Calculated properties

Within DFT (r2SCAN), MnCo2Ga3 (P4/mmm) (remark: without LO-TO splitting) is found to have an ω_max(Γ) of 252 1/cm.
MgPd5Se (P4/mmm) was studied in PET-OMat-S (machine-learned potential) (remark: without LO-TO splitting), where its ω_max(Γ) equals 245 1/cm.
LaZnPO (R-3m) (uniaxial strain ∥ [11-20]: -1.5%) was studied in DFT (r2SCAN) (remark: without LO-TO splitting), where its ω_max(Γ) equals 414 1/cm.
ordered Mo0.5W0.5Ge2 (Cmmm) (under an applied pressure of 9 GPa) was studied in DFT (r2SCAN) (remark: without LO-TO splitting), where its ω_max(Γ) equals 286 1/cm.
V3N (P6_322) was studied in MACE-MPA-0 (machine-learned potential) (remark: without LO-TO splitting), where its ω_max(Γ) equals 575 1/cm.
Within HISS, RuPt (P4/mmm) (lattice fixed to that of FePt) (remark: without LO-TO splitting) is found to have an ω_max(Γ) of 186 1/cm.
PbS (P21/m) (at 1.5 GPa) was studied in PET-OMAD-S (machine-learned potential) (remark: without LO-TO splitting), where its ω_max(Γ) equals 245 1/cm. Measurements on PbS (Fm-3m) at ambient pressure find a highest zone-centre phonon of 65 cm⁻¹ (at 300 K).
Within DFT (r2SCAN), Ba2La2O5 (C2/m) (remark: without LO-TO splitting) is found to have an ω_max(Γ) of 476 1/cm.
elpasolite-type Cs2NaAlF6 (under biaxial strain of +2% in the (001) plane, other dimensions fixed) was studied in PET-OMat-S (machine-learned potential) (remark: without LO-TO splitting), where its ω_max(Γ) equals 489 1/cm.
ordered Sn0.5Ge1.5O3 (R3) (under an applied pressure of 1.5 GPa) was studied in rVV10 (remark: without LO-TO splitting), where its ω_max(Γ) equals 608 1/cm.
In3AlSb4 (R3m) was studied in DFT (r2SCAN) (remark: without LO-TO splitting), where its ω_max(Γ) equals 311 1/cm.
Within MACE-MPA-0 (machine-learned potential), AlPO4 (P21) (remark: without LO-TO splitting) is found to have an ω_max(Γ) of 1226 1/cm.
Pt2Cd3 (P-3m1) was studied in hybrid DFT (HSE06) (remark: without LO-TO splitting), where its ω_max(Γ) equals 174 1/cm.
Within PET-OMAD-S (machine-learned potential), Sn4S5 (I4/m) (under biaxial strain of +2.4% in the (110) plane, other dimensions fixed) (remark: without LO-TO splitting) is found to have an ω_max(Γ) of 195 1/cm.
V6B3C (Amm2) (lattice fixed to that of Mo6B3C) was studied in MACE-MPA-0 (machine-learned potential) (remark: without LO-TO splitting), where its ω_max(Γ) equals 563 1/cm.
Within DFT (r2SCAN), Ba5SrO2Se4 (C2/m) (remark: without LO-TO splitting) is found to have an ω_max(Γ) of 288 1/cm.
Within DFT (LDA), ordered Ba0.5Sr0.5O2 (Cmmm) (under biaxial strain of +1% in the (100) plane, other dimensions fixed) (remark: without LO-TO splitting) is found to have an ω_max(Γ) of 948 1/cm.
CaAg2Te2 (P-3m1) was studied in PET-OMAD-S (machine-learned potential) (remark: without LO-TO splitting), where its ω_max(Γ) equals 172 1/cm.
rock-salt ZnS was studied in DFT (r2SCAN) (remark: doubtful; without LO-TO splitting), where its ω_max(Γ) equals 83 1/cm. When ZnS (F-43m) is measured, the highest zone-centre phonon is 277 cm⁻¹ (Raman scattering at room temperature).
CaZrBi2 (R-3m) was studied in DFT (r2SCAN) (remark: without LO-TO splitting), where its ω_max(Γ) equals 181 1/cm.
Within hybrid DFT (HSE06), AgNi4Sn (F-43m) (remark: without LO-TO splitting) is found to have an ω_max(Γ) of 347 1/cm.
GdScO2 (R-3m) (under an applied pressure of 12 GPa) was studied in DFT (PBEsol) (remark: without LO-TO splitting), where its ω_max(Γ) equals 677 1/cm.
Within DFT (PBEsol), LiZnPO4 (I-4) (+1% uniaxial strain along [100]) (remark: without LO-TO splitting) is found to have an ω_max(Γ) of 1002 1/cm.
Zr2TiFe3 (R-3m) was studied in DFT (r2SCAN) (remark: doubtful; without LO-TO splitting), where its ω_max(Γ) equals 323 1/cm.